Simulation summary

orthorhombic SnGe2Si2 (Imm2, No. 44) / r²SCAN / volume 23.9 Å³ per atom
1T-TaS2 / r2SCAN+D3(BJ) / density 7.022 g/cm³ / mean distance to the nearest neighbour 2.464 Å / lattice constant a 3.362 Å / lattice constant c 5.920 Å / mean distance from the S site to its 3 nearest neighbours 2.464 Å; vs expt.: density 7.1 g/cm³ (1s, pycnometry), a = 3.367, c = 5.902 Å (powder XRD)
monoclinic sodium thallium iron oxide (NaTlFe2O4) (C2, No. 5) / PBEsol / formation energy -1.13 eV per atom
cubic magnesium nickel antimonide (MgNi4Sb) (F-43m, No. 216) / LDA / formation energy -0.16 eV per atom
tetragonal SiSe2 (I-42d, No. 122), at a pressure of 3 GPa / r²SCAN (remark: without LO-TO splitting) / highest zone-center phonon 461 cm⁻¹; vs expt.: SiSe2 (bulk chain structure of edge-sharing tetrahedra, Ibam) at ambient pressure: highest zone-centre phonon 515 cm⁻¹ (Raman)
rhombohedral BaAu2In intermetallic (R-3m, No. 166) / PET-OMat-S (machine-learned potential) / lowest optical phonon at the zone centre (negative if imaginary) 55.53 cm⁻¹
In2Al3As2Sb3 (R3m), -1.5% biaxial strain in the (0001) plane / evGW@r2SCAN / calculated smallest direct gap 1.292 eV
rhombohedral zirconium sulfide (ZrS2) (R-3m, No. 166) / r2SCAN+D3(BJ) / calculated band gap 1.24 eV; vs expt.: ZrS2 (P-3m1): band gap 1.82 eV
rhombohedral barium palladium nickel silicide (BaPdNiSi) (R3m, No. 160) / BEEF-vdW / volume 21.8 Å³ per atom
monoclinic Sr2Ag3In intermetallic (Cm, No. 8), at a pressure of 3 GPa / vdW-DF2 / volume 27.5 Å³ per atom
tetragonal CaSn2Bi intermetallic (P4/mmm, No. 123) / PBEsol / volume 27.2 Å³ per atom
trigonal CoPd2Al3 intermetallic (P-3m1, No. 164) / r²SCAN / longitudinal speed of sound in a polycrystal 5.729 km/s / transverse speed of sound in a polycrystal 2.544 km/s / elastic Debye temperature 360.8 K
cubic lanthanum aluminum oxide (La6Al2O) (Fm-3m, No. 225), +1.5% [110] uniaxial strain, lateral dimensions fixed / HISS / density of states within about 0.2 eV of the Fermi level 0.711 states/eV per atom / energy relative to the unstrained cell 1.695 meV/atom / uniaxial stress, positive in tension 1.213 GPa
trigonal mercury zinc telluride (HgZn2Te3) (P3m1, No. 156) / HSE06 / calculated band gap 1.07 eV
monoclinic Sc6NiRu2Ir3 intermetallic (C2/m, No. 12), uniaxial [010] strain of +1% / HSE06 / volume 16.3 Å³ per atom
monoclinic strontium bismuth niobium oxide (Sr2BiNbO6) (C2/m, No. 12) / PBEsol / transverse speed of sound in a polycrystal 2.781 km/s / elastic Debye temperature 380.1 K
monoclinic AgBS2 (C2/c, No. 15), -1% (001) biaxial strain / rVV10 / volume 19.6 Å³ per atom
rhombohedral SnCd3S3Se (R3m, No. 160), fixed Pb3SnS3Se cell / PET-OMAD-S (machine-learned potential) (remark: doubtful: a control may not isolate what it is meant to, or may not be quite as described; without LO-TO splitting) / highest zone-center phonon 241 cm⁻¹
Li2TaNbO6 (Amm2) / r²SCAN / formation energy -2.69 eV per atom
hexagonal yttrium platinum gallium silicide (Y3PtGa3Si2) (P-62m, No. 189) / SevenNet-0 (machine-learned potential) / volume 19.6 Å³ per atom
geikielite (TiMgO3), -4.5% [0001] uniaxial strain, lateral dimensions fixed / rigid-ion Morse (force field) / energy relative to the unstrained cell 19.28 meV/atom / uniaxial stress, positive in tension -13.44 GPa
IrRhCdIn (F-43m) / HSE06 / density of states within about 0.2 eV of the Fermi level 0.261 states/eV per atom / mean Fermi velocity 9.097 10⁵ m/s / shear modulus (Hill average) 77.29 GPa / Young's modulus (Hill average) 202.6 GPa / elastic constant C11 243.1 GPa / elastic constant C12 145.8 GPa
Sc2MoAlGa2 (C2/m) / PBEsol / formation energy -0.48 eV per atom
orthorhombic strontium scandium silver sulfide (SrScAgS3) (Cmcm, No. 63), fixed SrScAgSe3 cell / HSE06 / calculated band gap 2.53 eV